Simulation summary

Task: estimate the r²SCAN+rVV10 result for Sn3InSc5Se12 (P3m1, #156).
Answer: bulk elastic modulus 38 GPa

Task: estimate the r²SCAN+rVV10 result for tetragonal lead titanate (P4mm, #99).
Answer: ΔE_f -2.60 eV per atom
When PbTiO3 (P4mm) is measured, the formation enthalpy is -286.5 kcal/mol (distorted CaTiO3 type, 298 K).

Task: estimate the DFT-r2SCAN result for the (100) surface plane of CdNaSb (Pnma, #62).
Answer: E_vac − E_VBM 2.94 eV

Task: estimate the Boltzmann equation in r²SCAN result for MgCo2O4 (P2/m).
Answer: Wigner coherence term as a fraction of the total lattice thermal conductivity at room temperature (r2SCAN, Boltzmann transport) 0.73 %, ratio of maximum to minimum directional lattice thermal conductivity at room temperature from the Boltzmann transport equation with the r2SCAN functional 3.80, smallest eigenvalue of the κ_L tensor at room temperature (r2SCAN-BTE) 12.39 W/mK, average frequency-normalised phonon linewidth at room temperature (Boltzmann transport, r2SCAN) 0.76 % and orientation-averaged phonon thermal conductivity at room temperature from r²SCAN Boltzmann transport calculations 31.51 W/mK

Q: What does r²SCAN, for the best-conducting or the mean polarisation give for Ti3CaN4 (R-3m, #166)?
A: The ħω_p of the lowest plasmon (most conductive polarisation or polarisation average) is 1.86 eV.

Task: estimate the DFT-r2SCAN result for Zr6Al2MgN9 (R3m, #160).
Answer: elastic shear modulus 126 GPa and Young's modulus 319 GPa

Q: What does PBE0 give for strontium azide (Fddd, #70)?
A: The net magnetic moment μ is 0.00 μB/atom.

Task: estimate the DFT-r2SCAN result for AlCo4Si6P (P-43m, #215) (spin-orbit: if heavy).
Answer: r2SCAN square-wire resistivity ρ (w = 8 nm, T = 300 K, any SOC correction included) 25.3 μΩ·cm

Task: estimate the DFT-r2SCAN result for CuGeSiAsTe (P21/c, #14).
Answer: net magnetic moment μ 0.00 μB/atom

Task: estimate the DFT-PBEsol result for chromium diboride (R-3m, #166).
Answer: net magnetic moment μ 0.00 μB/atom

Task: estimate the DFT-HSE06 result for V3Mg4LiO12 (I-42d, #122).
Answer: average volume per atom 11.1 Å³/atom
In experiments on V3Mg4LiO12 (I-42d), the volume is 11.17 Å³/atom (diffraction).

Task: estimate the r²SCANh, of the electrons alone, at long wavelengths result for TiPoO4 (C2/c, #15).
Answer: birefringence 0.133 and refractive index 2.592

Q: What does DFT-HSE06 give for Sc(OCN)(OH)2 (Cc, #9)?
A: The average volume per atom is 12.7 Å³/atom.

Task: estimate the r²SCAN+U result for Sc2MnGeO6 (R3, #146).
Answer: average volume per atom 10.9 Å³/atom

Q: What does isotropic Eliashberg theory in r²SCAN give for YCBr (C2/m, #12) (spin-orbit: if heavy)?
A: The superconducting T_c within the isotropic approximation to Eliashberg theory is 6.1 K.
Measurements on it find a superconducting temperature of 5 K.

Task: estimate the Boltzmann equation in r²SCAN+U result for V4MgO9 (P4/n, #85) (remark: without scattering by spins).
Answer: maximum-to-minimum directional phonon thermal conductivity ratio at room temperature from r²SCAN+U 1.6, smallest principal value of the r2SCAN+U lattice thermal conductivity tensor at room temperature 1.31 W/mK and orientation-averaged phonon thermal conductivity at room temperature from r²SCAN+U Boltzmann transport calculations 1.80 W/mK

Q: What does DFT-r2SCAN give for Zr3Y2O9 (P-1, #2)?
A: The average volume per atom is 12.5 Å³/atom.

Task: estimate the r²SCAN+rVV10 result for GaNaSb4 (Pnma, #62) (temperature: 300).
Answer: r2SCAN Boltzmann-transport lattice thermal conductivity κ_l along the best-conducting direction at room temperature 1.50 W/mK, average lattice thermal conductivity κ_L at room temperature without isotope scattering (Boltzmann transport equation, r2SCAN) 0.80 W/mK, fractional four-phonon contribution to the inverse lifetime of heat-carrying phonons at room temperature from Boltzmann transport theory at the r2SCAN level 17.4 %, mean free path above which phonons carry half of the heat at room temperature (Boltzmann transport, r²SCAN) 8.0 nm, lattice thermal conductivity along the a axis at room temperature from the Boltzmann transport equation with r2SCAN 0.47 W/mK and b-axis κ_l at room temperature obtained by solving the BTE with the r²SCAN functional 1.50 W/mK

Q: What does DFT-r2SCAN give for the (010) surface plane of Sn3TiO8 (Pc, #7)?
A: The E_vac − E_VBM is 7.88 eV.

Q: What does DFT-r2SCAN give for LaAlTeO6 (P312) (temperature: 300)?
A: The r2SCAN Boltzmann-transport lattice thermal conductivity κ_l along the best-conducting direction at room temperature is 8.76 W/mK, the average lattice thermal conductivity κ_L at room temperature without isotope scattering (Boltzmann transport equation, r2SCAN) is 8.26 W/mK, the fractional four-phonon contribution to the inverse lifetime of heat-carrying phonons at room temperature from Boltzmann transport theory at the r2SCAN level is 3.9 %, the mean free path above which phonons carry half of the heat at room temperature (Boltzmann transport, r²SCAN) is 28.3 nm, the lattice thermal conductivity along the a axis at room temperature from the Boltzmann transport equation with r2SCAN is 8.76 W/mK and the b-axis κ_l at room temperature obtained by solving the BTE with the r²SCAN functional is 8.76 W/mK.

Task: estimate the r²SCAN+U result for CuK3O2 (P41212, #92).
Answer: crystal density 2.90 g/cc and formation energy with respect to competing phases 8 meV/atom

Task: estimate the a thermal average over PBEsol's bands (fitted to HSE06's, with spin-orbit coupling) result for indium monoselenide (R3m, #160).
Answer: m*_cond (electrons, HSE06 bands) 0.125 m₀

Task: estimate the DFT-r2SCAN result for Mg3BeSi2O8 (R3).
Answer: crystal density 2.80 g/cc, formation energy with respect to competing phases 38 meV/atom and E_coh per atom 5.94 eV per atom

Q: What does the Bethe-Salpeter equation (on r²SCAN's bands) give for Ba3Sn2O6 (R3c) (gap: G0W0)?
A: The E_b^BSE (lowest singlet exciton) is 0.620 eV, the splitting between the lowest singlet exciton and the first bright exciton is 0.000 meV, the E(first non-dark singlet) − E(S_1) is 0.000 meV, the total oscillator strength of the lowest bright exciton is 0.62 per nm³, the lowest bright exciton oscillator strength for optimally polarised light is 0.9 per nm³ and the E(S_1) − E(T_1) is 616.2 meV.

Q: What does r²SCAN+U+rVV10 give for Ni3Be2O8 (R-3m, #166)?
A: The net magnetic moment μ is 0.00 μB/atom.

Task: estimate the DFT-r2SCAN result for iron tungstate (P2/c, #13).
Answer: average volume per atom 12.3 Å³/atom
As measured, it has a volume of 11.25 Å³/atom (diffraction).

Task: estimate the DFT-r2SCAN result for W2KN4 (Pmm2, #25).
Answer: ΔE_f -0.29 eV per atom

Q: What does HSE06, on the structure from r²SCANh give for ordered ZnI2.5Cl0.5 (C2, #5)?
A: The optical dielectric constant ε_∞ calculated with HSE06 is 4.03.

Task: estimate the DFT-r2SCAN result for TaSc3O7 (Cm, #8).
Answer: average volume per atom 13.1 Å³/atom

Q: What does r²SCAN+rVV10 give for Rb8In27Sb19 (R3m)?
A: The theoretical band gap E_g is 0.29 eV.

Task: estimate the r²SCAN+rVV10 result for rubidium auride (Fm-3m, #225).
Answer: net magnetic moment μ 0.00 μB/atom

Q: What does r²SCAN+rVV10 give for the (31-2) surface plane of alpha-silver antimony sulfide (C2/c, #15)?
A: The surface energy per unit area is 0.45 J/m^2.